* Sr2HfTiO6 (No. 38), uniaxial ε_[100] = +2.4%, ε⊥ = 0: PBEsol E(ε) − E(0) 6.777 meV per atom, applied uniaxial stress (σ > 0 for tension) 7.116 GPa
* hcp platinum: PBE+SOC density of states N(E) averaged over approximately EF ± 0.2 eV 1.579 states/eV per atom
* Ti8CN3 (P2/m), at 3 GPa: r2SCAN V/N 12.4 A^3/atom
* cubic gallium monoarsenide: Tersoff (force field) polycrystalline shear modulus in the Voigt-Reuss-Hill approximation 38.61 GPa, Young's modulus E in the Hill approximation 98.58 GPa, E − EWZ 0.00 meV per atom [lab value: shear modulus = 46.6 GPa, Young's modulus = 117 GPa]
* LiFe6Ga4 (No. 166): MACE-MPA-0 (machine-learned potential) E_form -0.15 eV atom⁻¹
* rock salt gallium mononitride: PET-OMat-S (machine-learned potential) (remark: without LO-TO splitting) highest optical phonon frequency at Γ 205 cm-1 [lab value: GaN (F-43m): highest zone-centre phonon = 552 cm⁻¹]
* CdZnAl4O8 (No. 216): MACE-MPA-0 (machine-learned potential) (remark: without LO-TO splitting) highest optical phonon frequency at Γ 787 cm-1
* Ga3N2Sb (I-4m2): PBEsol V/N 16.2 A^3/atom
* TaMoN2Cl2 (No. 187): LDA (remark: doubtful: it includes the strain energy of another functional's geometry) E_form -0.74 eV atom⁻¹
* NbWS4 (No. 8), +1.6% uniaxial deformation along [001]: PBE+D3(BJ) V/N 18.0 A^3/atom
* Co11Pd3 (P3m1): MACE-MPA-0 (machine-learned potential) V/N 12.0 A^3/atom
* MnRh (No. 221): PBEsol density of states N(E) averaged over approximately EF ± 0.2 eV 0.783 states/eV per atom, mean magnitude of the group velocity on the Fermi surface 3.837 10⁵ m/s, spin polarisation in the vicinity of the Fermi level 76.25 %, maximum spin magnetic moment on a single atom 3.381 Bohr magnetons [lab value: MnRh (tetragonal CuAu (L1_0) type, P4/mmm): ordered moment = 2.3 μB (for Mn, 77 K, neutron diffraction)]
* Ca2VTeO6 (No. 12): PBE D_calc 4.657 g/cm3, average distance from each atom to its closest neighbor 2.057 Å, a-axis length 9.604 Å, cell parameter along the b axis 5.630 Å, unit-cell parameter c 5.638 Å, interaxial angle β in the conventional cell 123.9 °
* FeMnPdNi (Pmmm), -2% uniaxial strain along [010]: PBE V/N 13.1 A^3/atom
* BaSnO2 (No. 99): LDA K0 72 GPa
* Sc4AlInN6 (Pm): PW91 (remark: doubtful) harmonic average of the effective mass of holes over crystal directions 0.657 m_e